First-principles data

- Fe₅Pt₂Pd₂Ni [#99]: PBEsol formation energy -0.1 eV/atom
- V₂AgGa [#11]: rev-vdW-DF2 (remark: doubtful: it includes the strain energy of another functional's geometry) formation energy 0.0 eV/atom
- PbSrHfS₄ [#65]: r2SCAN formation energy -1.6 eV/atom
- Cs₂Y₂S₃Te [#156]: r²SCAN+D3(BJ) (remark: doubtful: it includes the strain energy of another functional's geometry) formation energy -2.1 eV/atom
- Pd₄Si [#43]: HSE06 formation energy -0.6 eV/atom
- Hf₄N₅ [#87]: r2SCAN formation energy -2.0 eV/atom
- Co₂Ag₃Al₃ [#8]: HSE06 (remark: doubtful: it includes the strain energy of another functional's geometry) formation energy -0.1 eV/atom
- Hf₅ZrC₃O₂ [#1]: HSE06 formation energy -1.6 eV/atom
- RuGa₂ [#70]: optB88-vdW (remark: doubtful: it includes the strain energy of another functional's geometry) formation energy -0.3 eV/atom; vs observed: formation enthalpy -123 kJ/mol (powder, high-temperature direct synthesis calorimetry)
- TaAl [#194]: TM (remark: doubtful: it includes the strain energy of another functional's geometry) formation energy -0.2 eV/atom; vs observed: TaAl (phase not stated): formation enthalpy -19.2 kcal/mol (298 K)
- HfPtGe [#62]: WC (remark: doubtful: it includes the strain energy of another functional's geometry) formation energy -0.9 eV/atom
- Cd₃Zn₂S₂Te₃ [#160]: r2SCAN formation energy -0.6 eV/atom